r²SCANh predicts that ordered Zn<sub>2</sub>Ga<sub>2</sub>Ti<sub>2</sub>Sn<sub>2.5</sub>Si<sub>0.5</sub>O<sub>15</sub> (space group Amm2) has a volume of 12 Å³/atom.
r²SCAN gives CaO<sub>8</sub>P<sub>2</sub>Th (space group Pnma) a volume of 13 Å³/atom.
r²SCAN gives Hf<sub>3</sub>N<sub>2</sub>P<sub>2</sub> (space group R-3m) a volume of 16 Å³/atom.
r²SCAN gives S<sub>2</sub>Si (space group P4<sub>2</sub>/nmc) a volume of 28 Å³/atom. In the lab, S2Si (I-42d) shows a volume of 21.34 Å³/atom (diffraction).
r²SCAN+rVV10 gives BiMn<sub>2</sub>O<sub>6</sub>Tl (space group R3) a volume of 15 Å³/atom.
r²SCAN+rVV10 gives Al<sub>2</sub>KNO<sub>2</sub> (space group Amm2) a volume of 12 Å³/atom.
r²SCAN gives Al<sub>3</sub>KMgO<sub>12</sub>Si<sub>2</sub>Ti (space group C2) a volume of 12 Å³/atom.
r²SCAN gives Ac<sub>2</sub>BiO<sub>2</sub> (space group Cmce) a volume of 26 Å³/atom.
r²SCAN+rVV10 gives AlGa<sub>2</sub>S<sub>2</sub>Se<sub>2</sub> (space group P6<sub>3</sub>/mmc) a volume of 22 Å³/atom.
HSE06 gives Al<sub>3</sub>O<sub>6</sub>Ru (space group C2) a volume of 9 Å³/atom.
r²SCAN gives LiO<sub>16</sub>Pt<sub>14</sub>Tc (space group P-1) a volume of 13 Å³/atom.
r²SCAN gives NaW3C2N2 (space group R3m) a volume of 11 Å³/atom.